Simulation summary

According to r²SCAN, YScNiIr intermetallic [F-43m, No. 216] has a mean atomic volume of 17.9 Å³ per atom.

In the lab, CsF (Fm-3m) shows a volume of 27.11 Å³/atom (diffraction). According to r²SCAN, NaCl-type CsF has a mean atomic volume of 27.2 Å³ per atom.

According to r²SCAN, AgB2O4 [I-42d, No. 122] has a mean atomic volume of 9.8 Å³ per atom.

According to r²SCAN, YMg3Rh8 intermetallic [R3m, No. 160] has a mean atomic volume of 16.3 Å³ per atom.

According to r²SCAN, Pd6CuGa2 intermetallic [P42/mnm, No. 136] has a mean atomic volume of 14.2 Å³ per atom.

At the r²SCAN level, Sr12MgAu5 [Immm] shows a mean atomic volume of 37.8 Å³ per atom.

According to r²SCAN, Sr2PdPt3In4 [P-4m2] has a mean atomic volume of 23.4 Å³ per atom.

According to r²SCAN, cesium iridium oxide (Cs3Ir2O6) [R-3, No. 148] has a mean atomic volume of 19.8 Å³ per atom.

At the r2SCAN+rVV10 level, rubidium iron chromium selenide (Rb2FeCrSe4) [Fddd, No. 70] shows a mean atomic volume of 29.3 Å³ per atom.

At the r²SCAN level, Mg2RuGa3 intermetallic [P63/mmc, No. 194] shows a mean atomic volume of 16.5 Å³ per atom.

According to r²SCAN, Sc2MgGa9 intermetallic [P4/mmm, No. 123] has a mean atomic volume of 17.1 Å³ per atom.

According to r2SCAN+rVV10, potassium yttrium neptunium sulfide (K2YNpS4) [P2/m, No. 10] has a mean atomic volume of 26.3 Å³ per atom.

At the r²SCAN level, IrPS [Pca21, No. 29] shows a mean atomic volume of 15.2 Å³ per atom.

At the r²SCAN level, MgIrPdGa intermetallic [Pmmm, No. 47] shows a mean atomic volume of 14.4 Å³ per atom.

According to r²SCAN, AgTiTeO6 [C2/c] has a mean atomic volume of 12.4 Å³ per atom.

At the r²SCAN level, palladium platinum boride (PdPt2B) [Imma, No. 74] shows a mean atomic volume of 13.5 Å³ per atom.

At the r2SCAN+U level, sodium manganese chromium chloride (NaMn2CrCl8) [P2/m, No. 10] shows a mean atomic volume of 22.4 Å³ per atom.

At the r²SCAN level, cobalt nickel phosphide (Co7NiP4) [Pm, No. 6] shows a mean atomic volume of 10.6 Å³ per atom.

According to r²SCAN, BaZn2In2 intermetallic [I4/mmm, No. 139] has a mean atomic volume of 25.2 Å³ per atom.

According to r²SCAN, Y2IrAu3Al4 intermetallic [P-4m2, No. 115] has a mean atomic volume of 18.9 Å³ per atom.

At the r²SCAN level, TaCuAl intermetallic [Amm2, No. 38] shows a mean atomic volume of 14.3 Å³ per atom.

According to r²SCAN, Ti5CoGa4 [P4/mmm] has a mean atomic volume of 15.0 Å³ per atom.

At the r²SCAN level, yttrium cobalt silicide (Y3Co2Si7) [Amm2, No. 38] shows a mean atomic volume of 16.6 Å³ per atom.

According to r2SCAN+rVV10, La4BiSb2Te [P2/m, No. 10] has a mean atomic volume of 34.9 Å³ per atom.

At the r2SCAN+rVV10 level, Cs2SnICl3 [I4mm, No. 107] shows a mean atomic volume of 39.8 Å³ per atom.

According to r²SCAN, scandium nickel arsenide (ScNiAs) [P63mc, No. 186] has a mean atomic volume of 15.4 Å³ per atom.

At the r²SCAN level, Co14IrPt intermetallic [P4/mmm, No. 123] shows a mean atomic volume of 11.5 Å³ per atom.

At the r²SCAN level, potassium protactinium niobium oxide (K4PaNb3O12) [Im-3m, No. 229] shows a mean atomic volume of 13.7 Å³ per atom.

According to r2SCAN+rVV10, thallium cerium iron selenide (Tl3Ce3FeSe8) [R-3m, No. 166] has a mean atomic volume of 30.6 Å³ per atom.

At the r²SCAN level, Mn2Ir intermetallic [Cmcm, No. 63] shows a mean atomic volume of 13.8 Å³ per atom.

According to r2SCAN+rVV10, CsRbAg2HfSe4 [P2, No. 3] has a mean atomic volume of 30.3 Å³ per atom.

According to r²SCAN, La2Ni3RuP4 [P-4m2] has a mean atomic volume of 15.8 Å³ per atom.